Computed values

Calculations on NaLuSe2 [No. 166] (in the unit cell of NaLuS2) with HSE06@PBE yield a computed smallest direct gap of 3.708 eV.
Calculations on KBiHf2O6 [Amm2] with DFT (PBE) yield a hole mass (harmonic mean over directions) of 1.775 m_e.
Calculations on HfZrO4 [Pc] (+1.6% uniaxial strain along [010]) with DFT (PBEsol) yield a lattice constant a of 5.006 Å, a lattice constant b of 5.321 Å, a lattice constant c of 5.037 Å, a density of 8.259 g/cm³, a mean distance to the nearest neighbour of 2.063 Å and a shortest distance from Hf to its first shell of neighbours of 2.039 Å.
Calculations on PtNi3GeSi3 [No. 6] ([100] axis strained uniaxially by -3%) with DFT (LDA) yield a volume of 12.6 Å³/atom.
With PET-OMat-S+D3(BJ) (machine-learned potential), we obtain for sulfur [No. 152] (under biaxial strain of +1.6% in the (11-20) plane) a volume of 23.5 Å³/atom. Measurements on unstrained S (Fddd) find a volume of 25.52 Å³/atom (diffraction).
With PET-OMAD-S (machine-learned potential), we obtain for a sheet of MoS2 (-1.6% uniaxial strain in its plane, at right angles to a shortest lattice vector) (remark: without LO-TO splitting) a top optical phonon of 465 cm-1.
Calculations on a two-dimensional crystal of VSnS2Se2 with DFT (LDA) yield a work function of 5.85 eV.
Calculations on Ni2Cu3Al5 [No. 123] with PET-OMat-S (machine-learned potential) yield a volume of 12.7 Å³/atom.
Calculations on Eu2STe [No. 123] with SevenNet-l3i5 (machine-learned potential) yield a shear modulus (Hill average) of 24.25 GPa, a Young's modulus (Hill average) of 59.62 GPa, an elastic constant C11 of 66.05 GPa, an elastic constant C12 of 31.84 GPa, an elastic constant C13 of 10.21 GPa and an elastic constant C33 of 93.56 GPa.
Calculations on VOs2Al [No. 225] with DFT (LDA) yield an energy of formation of -0.46 eV/atom.
With TPSS, we obtain for Ca2CuO2Cl2 [I4/mmm] a density of states within about 0.2 eV of the Fermi level of 0.122 states/eV per atom.
Calculations on potassium hexachlorotantalate(IV) [No. 225] ([110] axis strained uniaxially by +3%) with DFT (r2SCAN) yield a density of states within about 0.2 eV of the Fermi level of 0.849 states/eV per atom, an energy relative to the unstrained cell of 1.353 meV/atom and a uniaxial stress, positive in tension of 0.548 GPa.